[GFN1-xTB (tight binding)] carborundum (SiC) (R-3m): average volume per atom = 11.7 Å³/atom; vs measured: SiC (R3m): volume = 10.36 Å³/atom (diffraction)
[PET-OMat-S (machine-learned potential)] Au3Co3Sn2 (P-6m2): average volume per atom = 16.4 Å³/atom
[PET-OMat-S (machine-learned potential)] HfN3RuZr (P2_1/m): average volume per atom = 11.5 Å³/atom
[GFN1-xTB (tight binding)] Co4NiSi10 (Immm), (001) in-plane biaxial strain of +1.6%: average volume per atom = 14.0 Å³/atom
[DFT (PBEsol)] AgO6SbZn3 (R-3c): average volume per atom = 12.4 Å³/atom
[SevenNet-l3i5 (machine-learned potential)] PdIn3 (I4/mmm): average volume per atom = 22.1 Å³/atom
[PBE+U] AgMnO4V (Pnma): average volume per atom = 13.1 Å³/atom
[r2SCAN+D3(BJ)] Ga8Se5S3 (Cm), -3.6% biaxial strain in the (100) plane: average volume per atom = 22.2 Å³/atom